crystal & space group & system & functional & remark & result & experiment \\
\hline
stannite Ag₂CoS₄Sn & - & +1.6% biaxial strain in the (100) plane, other dimensions held & r2SCAN+rVV10 & - & magnetic moment 0.00 μ_B/atom & - \\
CsNO2 & Imm2 & - & DFT (LDA) & - & theoretical energy band gap 2.28 eV & - \\
Ca2RhPdZn & Cm & - & DFT-r2SCAN & - & cell volume per atom 20.6 Å³/atom & - \\
triclinic mercury gallium chloride HgGaCl₄ & P-1 & - & vdW-DF3-opt1 & - & ΔE_f -1.08 eV per atom & - \\
tetragonal AgCuGeS₄Zn & I-4 & +2.25% shear strain between [110] and [001] & DFT-PBEsol & - & theoretical energy band gap 0.31 eV & - \\
powellite (calcium molybdate) & - & +0.5% biaxial strain in the (110) plane & r2SCANh & - & theoretical energy band gap 4.81 eV & unstrained CaMoO4 (tetragonal scheelite, I41/a): band gap = 4.5 eV (single crystal, optical absorption) \\
cubic intermetallic MgZrAuPd & F-43m & - & WC & - & frequency of the lowest Γ-point optical mode (negative values denote imaginary frequencies) 83.59 cm⁻¹ & - \\
rhombohedral ordered SrS₀.₂₅Se₀.₇₅ & R-3m & - & optPBE-vdW & - & theoretical minimum direct energy gap 2.844 eV & - \\
Pt3Cu2Ga & P2/m & - & HSEsol & - & theoretical energy band gap 0.00 eV & - \\
Mo2O2IBr3 & P1 & - & DFT-r2SCAN & doubtful & magnetic moment 0.34 μ_B/atom & - \\
orthorhombic intermetallic VPt₅ & Cmmm & - & rev-vdW-DF2 & doubtful: it includes the strain energy of another functional's geometry & ΔE_f -0.35 eV per atom & - \\
27R-SiC & R3m & +0.8% biaxial strain in the (0001) plane & GFN1-xTB (tight binding) & - & cell volume per atom 11.4 Å³/atom & unstrained SiC (27-layer polytype, R3m): volume = 10.34 Å³/atom (diffraction) \\